Calculated properties

TaO2 [I41/a], +4.5% shear strain between [110] and [001] by HSE -> theoretical Eg (direct) 1.544 eV, E_strain 7.763 meV per atom, σ_shear 4.710 GPa; vs measured: TaO2 (P42/mnm): band gap = 0.3 eV (film, spectroscopic ellipsometry)